{"formula": "Rb2KFe2S4", "sg": "Cmcm, No. 63", "xc": "r2SCAN", "largest site-resolved magnetic moment [Bohr magnetons]": 3.39, "spontaneous magnetization [T]": 0.00, "energy of the lowest non-ferromagnetic order relative to the ferromagnetic state [meV per magnetic atom]": -160}
{"formula": "K4Li2TlP3", "sg": "Fmm2, No. 42", "xc": "r²SCAN+rVV10", "average volume per atom [Å^3/atom]": 27.3}
{"formula": "AgVP2Se6", "sg": "C2", "xc": "r²SCAN+rVV10", "average volume per atom [Å^3/atom]": 23.5, "experiment": "volume 23.35 Å³/atom (diffraction)"}
{"formula": "Th3Ir3Pd2", "sg": "Cmcm, No. 63", "xc": "r2SCAN", "net magnetic moment μ [μB per atom]": 0.00}
{"formula": "ThMnSiN", "sg": "P4/nmm", "xc": "r2SCAN", "enthalpy of formation [eV/atom]": -1.04}
{"formula": "NbMoFeB2", "sg": "Cmmm, No. 65", "xc": "r2SCAN", "shear modulus [GPa]": 181, "Young's modulus (Y) [GPa]": 445}
{"formula": "GdHg4Cd3", "sg": "Im-3m", "xc": "r2SCAN", "largest site-resolved magnetic moment [Bohr magnetons]": 7.37, "spontaneous magnetization [T]": 0.49, "magnitude of the spin polarization at the Fermi level [%]": 0.0, "energy of the lowest non-ferromagnetic order relative to the ferromagnetic state [meV per magnetic atom]": 51}
{"formula": "Sr2TiReO6", "sg": "P4/nbm", "xc": "r2SCAN", "enthalpy of formation [eV/atom]": -2.89}
{"formula": "KSrBi", "sg": "P4/nmm, No. 129", "xc": "r²SCAN+rVV10", "shear modulus [GPa]": 6.7, "Young's modulus (Y) [GPa]": 17.5}
{"formula": "CeRu3Si2", "sg": "P6/mmm, No. 191", "xc": "r2SCAN", "average volume per atom [Å^3/atom]": 16.1}
{"formula": "NaSr2Cd", "sg": "Fm-3m", "xc": "r2SCAN", "theoretical band gap [eV]": 0.00}
{"formula": "GdZrIr4", "sg": "F-43m, No. 216", "xc": "r2SCAN", "largest site-resolved magnetic moment [Bohr magnetons]": 7.08, "spontaneous magnetization [T]": 0.79, "magnitude of the spin polarization at the Fermi level [%]": 2, "energy of the lowest non-ferromagnetic order relative to the ferromagnetic state [meV per magnetic atom]": 7}
{"formula": "NiCrF6", "sg": "R-3, No. 148", "xc": "r²SCAN+U", "enthalpy of formation [eV/atom]": -2.53}
{"formula": "TiVH4", "sg": "I41/amd, No. 141", "xc": "r2SCAN", "theoretical band gap [eV]": 0.00}
{"formula": "BeFeCl4", "sg": "Cmcm", "xc": "r²SCAN+rVV10", "theoretical density [g/cm3]": 2.89, "cohesive energy (E_coh) [eV/atom]": 3.73}
{"formula": "Tb2HfB6", "sg": "P6/mmm, No. 191", "xc": "PBE", "remark": "4f moments left out", "net magnetic moment μ [μB per atom]": 0.00}